Simulation summary

Task: estimate the r2SCAN result for rhombohedral Sr$_{2}$Ir$_{3}$O$_{8}$ [R-3m, rhombohedral].
Answer: mean atomic volume 14.1 Å^3/atom

Q: What does HSEsol give for Ag2CuPTe4 [I-4]?
A: The mean atomic volume is 27.8 Å^3/atom.

Q: What does r2SCAN give for La2Zn3Ga5 [Ibam]?
A: The mean atomic volume is 19.6 Å^3/atom.

Task: estimate the HSE06 result for Mg2CdSeS2 [Cmc21].
Answer: mean atomic volume 24.7 Å^3/atom

Task: estimate the r2SCANh result for triclinic AlTi$_{8}$Nb$_{8}$Sb$_{7}$O$_{48}$ [P1, triclinic].
Answer: mean atomic volume 12.2 Å^3/atom

Task: estimate the r2SCAN result for Pr6ZnN4 [Cmcm].
Answer: mean atomic volume 20.9 Å^3/atom

Task: estimate the r2SCAN result for CaLu2O4 [Pnma].
Answer: mean atomic volume 13.2 Å^3/atom
In experiments on it, the volume is 13.29 Å³/atom (diffraction).

Task: estimate the r2SCAN result for orthorhombic Hf$_{4}$InN$_{2}$ [Cmcm, orthorhombic].
Answer: mean atomic volume 15.8 Å^3/atom

Task: estimate the r2SCAN result for triclinic CrTi$_{7}$(CO$_{3}$)$_{16}$ [P-1, triclinic].
Answer: mean atomic volume 11.4 Å^3/atom

Q: What does HSE06 give for LiMg6CrO8 [P4/mmm]?
A: The mean atomic volume is 9.1 Å^3/atom.

Q: What does r2SCAN give for tetragonal HfTiSi [I4/mmm, tetragonal] (treated as non-magnetic)?
A: The mean atomic volume is 17.1 Å^3/atom.

Task: estimate the r2SCAN result for cubic Ru$_{16}$GaSi$_{15}$ [Fm-3m, cubic].
Answer: mean atomic volume 12.4 Å^3/atom

Task: estimate the r2SCAN+rVV10 result for tetragonal LaZrRh [P4/nmm, tetragonal].
Answer: mean atomic volume 24.4 Å^3/atom

Task: estimate the r2SCAN result for orthorhombic AgZn$_{2}$Al [Pmm2, orthorhombic].
Answer: mean atomic volume 15.3 Å^3/atom

Q: What does r2SCAN give for hexagonal Ba$_{3}$CoN$_{3}$ [P6$_{3}$/m, hexagonal] (treated as non-magnetic)?
A: The mean atomic volume is 21.8 Å^3/atom.

Q: What does PBEsol give for monoclinic Pd$_{13}$Al$_{2}$ [C2/m, monoclinic]?
A: The mean atomic volume is 14.4 Å^3/atom.

Task: estimate the r2SCAN result for monoclinic NaSn$_{3}$Se$_{6}$ [C2/m, monoclinic].
Answer: mean atomic volume 28.6 Å^3/atom

Task: estimate the HSE06 result for pucherite (BiVO$_{4}$).
Answer: mean atomic volume 13.4 Å^3/atom
As measured, it has a volume of 13.51 Å³/atom (diffraction).

Q: What does r2SCAN give for Ni5Rh4 [I4/mmm]?
A: The mean atomic volume is 12.2 Å^3/atom.

Task: estimate the r2SCAN result for rhombohedral Mg$_{2}$Ti$_{5}$C$_{3}$ [R-3m, rhombohedral].
Answer: mean atomic volume 14.4 Å^3/atom

Task: estimate the r2SCAN result for tetragonal Ba$_{3}$Hf$_{2}$Se$_{7}$ [I4/mmm, tetragonal].
Answer: mean atomic volume 30.1 Å^3/atom

Q: What does r2SCAN give for Rb2Sn3O7 [Pnma]?
A: The mean atomic volume is 14.8 Å^3/atom.

Task: estimate the r2SCAN result for face-centered cubic Y (treated as non-magnetic).
Answer: mean atomic volume 33.2 Å^3/atom
In experiments on Y (P63/mmc), the volume is 33.79 Å³/atom (diffraction).

Q: What does r2SCAN+rVV10 give for tetragonal Ba$_{2}$Ca$_{3}$Mg$_{2}$ [I4/mmm, tetragonal]?
A: The mean atomic volume is 41.9 Å^3/atom.